First-principles data

formula & space group & functional & remark & result & expt. \\
\hline
MgO: MgO with 2 B, 1 C and 2 O added, and 2 Mg removed, structure a8ca6b & - & PBEsol & - & energy from the start -11.23 eV & - \\
PrBiO3 & P3m1 & r2SCAN & 4f moments left out & net moment 0.00 μB per atom & - \\
ScPdGa$_4$ & Cmcm & r2SCAN & - & net moment 0.00 μB per atom & - \\
L21 UAu$_2$In & - & PBEsol & - & energy to lift an f electron into the empty bands, in the Hubbard-I limit 0.1 eV & - \\
yttrium trichloride (YCl$_3$) & C2/m & r2SCAN+D4 & - & volume 30.8 Å³ per atom & volume 31.05 Å³/atom (diffraction) \\
ZrNi$_2$Si$_2$ & I4/mmm & r2SCAN & - & net moment 0.00 μB per atom & - \\
Ca5Pd2 & C2/c & r2SCAN & - & density 3.26 g/cm³; energy above competing phases -4 meV/atom; cohesive energy 3.14 eV/atom; states at Fermi level 0.57 per eV per atom & - \\
melilite-type Ba$_2$ZnGe$_2$OS$_6$ & - & r2SCAN & - & volume 25.1 Å³ per atom & volume 24.96 Å³/atom (diffraction) \\